| compound | space group | method | remark | ε_s | experimental value |
|---|---|---|---|---|---|
| chalcopyrite CdSiAs2 | I-42d | PBEsol | - | 16.1 | - |
| Be2(BO3)(OH) | Pbca | HSEsol | - | 4.6 | - |
| orthorhombic gadolinium aluminate | - | PBE0 | - | 18.7 | static permittivity = 14.7 (orthorhombic perovskite, ceramic, 298 K, microwave (X-band), sintered up to 97% dense, post-resonator method) |
| stibnite (antimony sulfide) | - | HSE06 | - | 68.0 | static permittivity = 15 (stibnite, in the basal plane, 298 K, at 1 kHz) |
| lithium triniobate | P21/c | revPBE+D3 | - | 35.5 | static permittivity = 34 (ceramic, at microwave frequency) |
| perovskite samarium scandate | - | HSE06+D3 | - | 21.4 | static permittivity = 24 (capacitance at room temperature) |
| wurtzite AlN | P63mc | r2SCAN+rVV10 | - | 8.1 | static permittivity = 9.14 (wurtzite) |
| perovskite potassium cobalt trifluoride | Pm-3m | r2SCAN+U, with HSE06's ε∞ | with the DFT code's ε∞ | 7.1 | static permittivity = 7.01 (infrared reflectivity fit) |